Simulation summary

crystal; space group; system; method; remark; result; experiment
In2AlBN4; I-4; -; TASK; -; calculated direct band gap 2.221 eV; -
MgBeHg2S4; I-42m; -; HSE; -; calculated direct band gap 2.119 eV; -
LiScAlBiO6; R3; +3% uniaxial strain along [1-100], other dimensions held; DD-r²SCANH; -; calculated direct band gap 3.373 eV; -
ZrIrAs; F-43m; on the lattice of TiIrAs; MS0; -; calculated direct band gap 1.332 eV; -
GaAlSSe2; Cc; -4.5% biaxial strain in the (001) plane; PBE0-1/3; -; "calculated direct band gap 4.512 eV; energy relative to the unstrained structure 29.63 meV/atom; ⟨σ_∥⟩ (tension positive) -4.989 GPa"; -
Al5AsSb4; I-4m2; -; r²SCAN0; -; calculated direct band gap 2.373 eV; -
CsZnBiF6; P312; -; evGW0@PBEsol; -; calculated direct band gap 8.076 eV; -
MgSiF6; Fm-3m; -; HSE; -; calculated direct band gap 9.997 eV; -
NaBiTi2O6; Imm2; on the lattice of NaBiHf2O6; HSE; -; calculated direct band gap 4.418 eV; unstrained Bi0.5Na0.5TiO3 (rhombohedral perovskite, R3c): band gap = 3.3 eV
Zn2Sn2As3Sb; C2; -2.4% biaxial strain in the (001) plane, other dimensions held; HSE; -; "calculated direct band gap 0.654 eV; energy relative to the unstrained structure 14.24 meV/atom; ⟨σ_∥⟩ (tension positive) -3.629 GPa"; -
MgTe; R3m; +0.5% biaxial strain in the (0001) plane; r²SCAN0; doubtful: the k-mesh, or the interpolation on it, may be too coarse; calculated direct band gap 4.193 eV; unstrained MgTe (F-43m): band gap = 3.6 eV
SrGaPO; P3m1; -; TM; -; calculated direct band gap 2.261 eV; -
Zr2Pt2GaSb; I-42d; at 1 GPa; SCAN0; -; calculated direct band gap 2.265 eV; -
LaTeCl; Pnma; -; HSE; -; calculated direct band gap 1.592 eV; -
InAl2P2As; I-4m2; -; HSE03; -; "calculated direct band gap 2.316 eV; harmonic average of the effective mass of holes over crystal directions 0.273 m0"; -
Sr4Au4As3P; Imm2; -1% biaxial strain in the (001) plane; HSE; -; "calculated direct band gap 0.798 eV; energy relative to the unstrained structure 1.137 meV/atom; ⟨σ_∥⟩ (tension positive) -0.710 GPa"; -
SrYCuSe3; Cmcm; -; DFT-LDA; -; calculated direct band gap 1.256 eV; -
Pb2SSe; I41/amd; at 1 GPa; LDA (VWN); -; calculated direct band gap 0.204 eV; PbS0.5Se0.5 (alloy, Fm-3m) at ambient pressure: band gap = 0.33 eV (300 K)
Y2In2GaN5; R-3m; -; evGW0@r²SCAN; -; calculated direct band gap 2.120 eV; -
In4AlPAs4; Imm2; -; HSE; -; "calculated direct band gap 0.871 eV; harmonic average of the effective mass of holes over crystal directions 0.134 m0"; -
Cd3PbTe4; Pmm2; -; DFT-LDA; -; calculated direct band gap 1.396 eV; -
InGaZnO4; R3m; +4.5% shear strain between [0001] and [11-20]; GW (G0W0 from r²SCAN); -; calculated direct band gap 3.075 eV; unstrained InGaZnO4 (R-3m): band gap = 3.27 eV (powder, optical gap)
NaGaSe2O8; C2/m; on the lattice of AgGaSe2O8; DFT-LDA; -; calculated direct band gap 2.779 eV; -
3R-WS2; -; -2.4% uniaxial strain along [1-100]; HSE06+D3; -; "calculated direct band gap 2.592 eV; energy relative to the unstrained structure 8.495 meV/atom; uniaxial stress (+ tensile, − compressive) -6.419 GPa"; unstrained WS2 (3R, R3m): smallest direct gap = 2.06 eV (77 K, A exciton transition energy, exciton binding not added)
Hf2PtSe6; R-3; -; r²SCAN+D3(BJ); -; calculated direct band gap 1.329 eV; -
marcasite-type FeSe2; Pnnm; +3% biaxial strain in the (010) plane; r²SCANh; -; calculated direct band gap 1.947 eV; -
Cs3TaO2S2; Imm2; on the lattice of Cs3VO2S2; HSE; -; calculated direct band gap 4.236 eV; -
BaSrSeSO8; P3m1; +1% biaxial strain in the (10-10) plane, other dimensions held; HSE; -; calculated direct band gap 6.128 eV; -
MgCdZnO3; P3m1; -1.5% biaxial strain in the (0001) plane; r²SCAN; -; calculated direct band gap 0.965 eV; -
ScIn2N3; Imm2; -; rSCAN; -; calculated direct band gap 1.495 eV; -
PbGeSi6; Cm; -; HISS; -; calculated direct band gap 1.012 eV; -
Be2Zn2Se3S; Cm; -; DD-r²SCANH; -; calculated direct band gap 4.134 eV; -